PbCaZnS3 [#63]; PBEsol; mean atomic volume 22.4 A^3/atom
W18O49 [P2/m]; r2SCAN; mean atomic volume 13.2 A^3/atom; vs experimental value: volume = 13.13 Å³/atom (diffraction)
CaPb3 [Pm-3m], -1% biaxial strain in the (001) plane; PBEsol; mean atomic volume 28.6 A^3/atom; vs experimental value: unstrained CaPb3 (Pm-3m): volume = 29.25 Å³/atom (diffraction)
Sb2Se3 [#166], under an applied pressure of 2 GPa; SG4; mean atomic volume 23.5 A^3/atom; vs experimental value: Sb2Se3 (Pnma) at ambient pressure: volume = 27.09 Å³/atom (diffraction)